{"compound": "AISe", "space_group": "R-3m, no. 166", "system": "under uniaxial strain of +1.5% in the [1-100] direction, other dimensions fixed", "method": "PET-OMAD-S (machine-learned potential)", "remark": "without LO-TO splitting", "highest zone-center phonon frequency [cm-1]": 154, "lab value": "unstrained AgInSe2 (I-42d): highest zone-centre phonon 219 cm⁻¹ (single crystal, polarised far-infrared reflectivity at room temperature)"}